Sr₆ZrO₈ in #225 by rigid-ion Morse (force field) -> longitudinal sound velocity vl (polycrystalline) 5.174 km s⁻¹, speed of sound (shear waves, polycrystal) 2.945 km s⁻¹, θD from the mean sound velocity 373.8 K
GeHf₂SiSb₂ in #115 by mBEEF -> E_form -0.5 eV/atom
In5NP3As in Imm2, -3% uniaxial strain along [100] by HSE06 hybrid DFT -> calculated lowest direct band-gap energy E_dir 0.312 eV
BaCa₂Mg in #123 by r2SCAN meta-GGA -> electrical resistivity at 300 K 39 micro-ohm cm
ZrHfNbN₃ in #156 by r2SCAN meta-GGA (remark: without LO-TO splitting) -> ω_max(Γ) 535 1/cm
Nb4Mn in I4/m, +1% biaxial strain in the (001) plane by r2SCAN meta-GGA -> lattice parameter along the a axis 7.289 Å, lattice constant c 3.146 Å, ρ 8.478 g cm⁻³, nearest-neighbor distance averaged over all atoms 2.711 Å, shortest Nb–neighbor distance in the first coordination shell 2.711 Å, longest Nb–X distance (X = first-shell neighbor) 3.378 Å
Li₂O in #225, uniaxial strain ∥ [111]: +4.5%, transverse dimensions constant by HSE06@PBE -> calculated band gap 6.5 eV [expt.: unstrained Li2O (Fm-3m): band gap = 8.0 eV]
MgCd₃Hg₂Se₆ in #156 by GGA-PBEsol -> elastic constant C44 12.39 GPa, ν_VRH 0.371, longitudinal sound velocity vl (polycrystalline) 3.378 km s⁻¹, speed of sound (shear waves, polycrystal) 1.528 km s⁻¹, θD from the mean sound velocity 168.8 K
ordered As₂Se₁.₅Te₁.₅ in #8, with the lattice vectors of Sb₄Se₃Te₃ by HSE06+D3 -> nearest-neighbor distance averaged over all atoms 2.540 Å, avg. NN distance at the As site (6 neighbors) 2.877 Å
Ag₂LiInBr₂Cl₄ in #1 by GGA-PBEsol -> bulk elastic modulus 24 GPa
Ta₂ZrSi₃C₆ in #156 by MACE-MPA-0 (machine-learned potential) (remark: doubtful: the cell is unstable against strain in DFT) -> elastic constant C44 16.41 GPa, ν_VRH 0.378
antiperovskite Gd₃AlC, under biaxial strain of -2.4% in the (001) plane by PBEsol+U -> N(E) within ~0.2 eV of EF 0.576 states/eV per atom, spin polarization near the Fermi level -21.86 %, largest atomic spin magnetic moment 6.918 μ_B, strain-induced change in total energy 16.24 meV per atom, mean biaxial stress (tension positive) -4.699 GPa
GaAl₃As₂Sb₂ in #156 by r2SCAN meta-GGA -> wavenumber of the lowest-lying optical phonon at the Brillouin zone centre (negative if imaginary) 45.69 1/cm
Ge₃As₄ in #215 by r2SCAN meta-GGA -> E_form 0.0 eV/atom
palmierite-type Ba₃Nb₂O₈, under biaxial strain of -2.4% in the (0001) plane by r2SCAN meta-GGA -> strain perpendicular to the (0001) plane 1.680 %
ordered Al₀.₂₅Ga₀.₇₅Sb in #215 by HSE06 hybrid DFT (remark: doubtful: it includes the strain energy of another functional's geometry) -> energy relative to the composition-weighted average of GaSb and AlSb in their F4̄3m forms 1.463 meV per atom
H₂HgNCl in #51 by DD-r2SCANH -> calculated lowest direct band-gap energy E_dir 5.097 eV
In2Al2P3As in R3m, -1.5% biaxial strain in the (0001) plane by HSE06 hybrid DFT -> lattice parameter along the a axis 3.991 Å, lattice constant c 40.21 Å, ρ 4.054 g cm⁻³, nearest-neighbor distance averaged over all atoms 2.433 Å, shortest In–neighbor distance in the first coordination shell 2.496 Å, longest In–X distance (X = first-shell neighbor) 2.612 Å
B₂NP in #156, under biaxial strain of +1% in the (101̄0) plane by optB88-vdW -> strain-induced change in total energy 3.026 meV per atom, mean biaxial stress (tension positive) 5.252 GPa
Ir₄Bi₃SbP₄ in #1 by r2SCAN meta-GGA -> E_form -0.5 eV/atom
c-BAs by HLE16 -> ε∞ (isotropic average) 9.108, static refractive index n(0) averaged over directions 3.018, Δn (ne − no) 0.000 [expt.: refractive index = 3.29 (at 657 nm, Fabry-Perot interference)]
BaCaZn₂Ge₂ in #164 by r2SCAN+SOC -> E_form -0.6 eV/atom
BaCaPI in R3m by GLLB-SC -> CBM effective mass 0.52 m_e
tetragonal Ru₂Ge₃ by mBJ -> calculated band gap 0.3 eV [expt.: band gap = 0.34 eV (tetragonal (high-temperature), high-temperature phase, from resistivity, resistivity vs temperature)]
Ta₂Ag in #139 by HSE06 hybrid DFT -> N(E) within ~0.2 eV of EF 0.506 states/eV per atom, avg. Fermi velocity vF 6.137 10⁵ m/s
Cd₄SeS₂Te in #6 by Stillinger-Weber (force field) -> Voigt–Reuss–Hill shear modulus 31.28 GPa, isotropic Young's modulus in the Voigt–Reuss–Hill (VRH) scheme 78.57 GPa, highest phonon frequency at q = 0 for the cell used in the calculation 366.2 1/cm, energy relative to the composition-weighted average of Cd₄Se₃Te and Cd₄S₃Te in their Pm forms -2.790 meV per atom, ν_VRH 0.256, longitudinal sound velocity vl (polycrystalline) 4.198 km s⁻¹
Fe₂CrCSn in #123 by HSE06 hybrid DFT -> calculated band gap 0.0 eV
Ruddlesden-Popper Ba₂SnO₄ in #139, uniaxial strain ∥ [110]: +2%, transverse dimensions constant by AM05 -> ε∞ (isotropic average) 4.272, static refractive index n(0) averaged over directions 2.067
BaAs₂B₂O₇ in #155 by r2SCAN meta-GGA -> static εr 10
Rb2HfBr4I2 in C2/m, -2.4% uniaxial strain along [010] by r2SCAN meta-GGA (remark: without LO-TO splitting) -> ω_max(Γ) 200 1/cm
PtGeSTe in C2/m by GGA-PBEsol (remark: without LO-TO splitting) -> ω_max(Γ) 311 1/cm
ZnLu2O4 in Fd-3m by HSE06+BSE -> BSE refractive index at 589 nm 2.044